## Li$_{5}$AlS$_{4}$ [P2$_{1}$/m]
HSE results
computed bandgap: 4.7 eV

## RbBaF$_{3}$ [R-3]
HSE results
computed bandgap: 7.6 eV

## Sc$_{4}$MgH$_{6}$ [I4/mmm]
r²SCAN results
remark: the crystal is unstable
reaction energy for H$_{2}$ evolution: 2.20 eV per molecule

## Ni$_{6}$ZnSn [Fm-3m]
r²SCAN results
E$_{form}$: -0.1 eV/atom

## ferroelectric LiNbO3 [R3c]
r²SCAN results
magnetic moment: 0.0 μB per atom

## Mn$_{2}$As$_{2}$O$_{7}$ [C2/m]
r²SCAN+U+rVV10 results
average volume per atom: 13 Å³ per atom
observed: volume = 12.57 Å³/atom (295 K, diffraction)

## BaSr2WO6 [R3]
r²SCAN results
volumetric mass density: 6.38 g/cm³
energy above the convex hull of competing phases: 19 meV atom⁻¹
cohesive energy of the solid: 6.04 eV/atom

## NaGaH$_{4}$ [I-4]
r²SCAN results
average volume per atom: 14 Å³ per atom
observed: NaGaH4 (Cmcm): volume = 13.32 Å³/atom (diffraction)

## γ-LiBO$_{2}$
PBE0 results
average volume per atom: 7 Å³ per atom
observed: LiBO2 (P21/c): volume = 9.26 Å³/atom (diffraction)

## Zr$_{4}$CrSi$_{3}$ [I4/mcm]
GGA-PBE results
magnetic moment: 0.0 μB per atom

## TiCoB$_{3}$ [Imma]
r²SCAN results
volumetric mass density: 5.66 g/cm³
energy above the convex hull of competing phases: 39 meV atom⁻¹
cohesive energy of the solid: 6.34 eV/atom
DOS(E$_{F}$): 0.26 per eV per atom

## NaTl$_{4}$O$_{2}$Br [C2/c]
r²SCAN+rVV10 results
volumetric mass density: 8.03 g/cm³
energy above the convex hull of competing phases: 72 meV atom⁻¹
cohesive energy of the solid: 3.10 eV/atom

## KC2N3 [P-62m]
HSE results
computed minimum direct band gap: 4.28 eV

## Sc2Hf5O13 [P1]
r²SCAN results
volumetric mass density: 8.76 g/cm³
energy above the convex hull of competing phases: 30 meV atom⁻¹
cohesive energy of the solid: 7.63 eV/atom

## MgCo$_{2}$O$_{3}$ [P-3m1]
r²SCAN+U results
magnetic moment: 0.0 μB per atom

## NaFeO$_{2}$ [P3$_{1}$21], transition: Néel
r²SCAN linear response results
θ$_{CW}$ (linear response): -1516 K
magnon bandwidth from linear-response theory: 185 meV
spin-wave speed c from linear-response exchange parameters: 58.0 km/s

## Ni$_{3}$P$_{4}$ [C2/m]
GGA-PBE results
average volume per atom: 13 Å³ per atom

## KIF4 [I4/mcm]
r²SCAN results
computed bandgap: 3.5 eV

## RbCdAs [P-6m2]
r²SCAN+rVV10 results
magnetic moment: 0.0 μB per atom

## LiSc$_{5}$S$_{8}$ [P-1]
r²SCAN results
E$_{form}$: -2.1 eV/atom

## MgH$_{5}$S$_{3}$O$_{11}$F$_{3}$ [P1]
r²SCAN+rVV10 results
volumetric mass density: 2.23 g/cm³
energy above the convex hull of competing phases: 24 meV atom⁻¹
cohesive energy of the solid: 4.08 eV/atom

## ICl [P2$_{1}$/c]
HSE results
computed bandgap: 2.7 eV

## MgReO$_{3}$ [R-3]
r²SCAN results
magnetic moment: 0.0 μB per atom

## Co$_{2}$BeGe$_{2}$ [I4/mmm]
r²SCAN results
maximum on-site magnetic moment: 1.07 μB
magnetic polarization J: 0.00 T
magnitude of the spin polarization at the Fermi level: 0.0 %
FM stabilisation energy against the most favourable competing order: -8 meV per magnetic atom